DFT results

Tl4Mn3Cl12 (I4/mmm, #139) was studied in r2SCAN, where its largest atomic moment equals 4.03 μB, its magnetisation equals 0.00 T and its lead of parallel spins over the best other order equals -1 meV per magnetic atom.

KTlCl2 (Fd-3m, #227) was studied in HSE06, where its calculated band gap equals 4.80 eV.

ZrNbI4Br (P-1, #2) was studied in r2SCAN+D4, where its volume equals 33.4 Å³/atom.

Li6TeO6 (R-3, #148) (nonmagnetic calculation) was studied in PBE, where its density equals 3.21 g/cm³ and its cohesive energy equals 4.17 eV/atom.

Within HSE06, NaLi3(NH2)4 (I-4) is found to have a calculated least direct gap of 4.26 eV, a density of 1.23 g/cm³ and an energy above competing phases of -1 meV/atom.

Within PBE, RbEuO2 (R-3m) is found to have a density of 6.07 g/cm³, an energy above competing phases of -95 meV/atom, a cohesive energy of 4.51 eV/atom and a states at Fermi level of 1.12 per eV per atom.

NaMn2N3 (Cmc21, #36) was studied in r2SCAN, where its largest atomic moment equals 2.30 μB, its magnetisation equals 0.00 T, its size of the spin polarisation at Fermi level equals 0.0 % and its lead of parallel spins over the best other order equals -21 meV per magnetic atom.

Li3MnAgAs2 (I212121) was studied in r2SCAN, where its calculated band gap equals 1.30 eV.

Rb2LuInBr6 (P21/c, #14) was studied in r2SCAN+rVV10, where its density equals 4.36 g/cm³, its energy above competing phases equals 18 meV/atom and its cohesive energy equals 3.57 eV/atom.

Within r2SCAN, YThMo2N6 (Imm2, #44) is found to have a volume of 12.1 Å³/atom.

Within PBE, Sc3TlN (Pm-3m, #221) is found to have a density of 6.56 g/cm³, a cohesive energy of 4.99 eV/atom and a states at Fermi level of 0.48 per eV per atom.

Cs2PtO2 (Immm, #71) was studied in r2SCAN, where its formation energy equals -1.08 eV/atom.

HfTa3Te (P4/nmm) was studied in r2SCAN+rVV10, where its density equals 13.53 g/cm³, its energy above competing phases equals 61 meV/atom, its cohesive energy equals 7.11 eV/atom and its states at Fermi level equals 0.77 per eV per atom.

CuScSe2 (P3m1) was studied in HSEsol, where its calculated least direct gap equals 2.24 eV, its density equals 5.40 g/cm³ and its energy above competing phases equals 12 meV/atom. Measurements on CuScSe2 (trigonal, P-3) find a density of 5.39 g/cm³ (X-ray).

LiLa3Mn2O9 (P-3c1, #165) was studied in r2SCAN+U, where its formation energy equals -3.01 eV/atom.

KMg(CO3)(HCO3)·H2O (P21) was studied in PBE0, where its volume equals 11.7 Å³/atom.

Within r2SCAN, KSnAs (P63mc, #186) is found to have a calculated band gap of 0.69 eV. Experiment gives it a band gap of 0.65 eV (powder, diffuse reflectance).

Within PBE, Lu2Cr15Al2 (R-3m, #166) is found to have a shear modulus of 57 GPa and a Young's modulus of 155 GPa.

Within an optimally tuned hybrid with spin-orbit coupling, Sr2SiS4 (Ama2, #40) is found to have a calculated band gap of 5.34 eV. In the lab, Sr2SiS4 (monoclinic P21/m) shows a band gap of 4.35 eV (powder, diffuse reflectance).

Cs2AgLuCl6 (Fm-3m, #225) was studied in r2SCAN, where its formation energy equals -2.15 eV/atom.

Li5Co2F12 (C2, #5) was studied in r2SCAN+U, where its formation energy equals -2.60 eV/atom.

BaPdF4 (P42/mmc, #131) was studied in r2SCAN+rVV10, where its calculated band gap equals 1.11 eV.

Within r2SCAN+U, Ba2PrMoO6 (C2/m, #12) is found to have a density of 6.36 g/cm³ and an energy above competing phases of 13 meV/atom.

Within r2SCAN+rVV10, NaCa2GdTe4 (I4/mmm, #139) is found to have a density of 5.08 g/cm³, an energy above competing phases of 18 meV/atom and a cohesive energy of 4.20 eV/atom.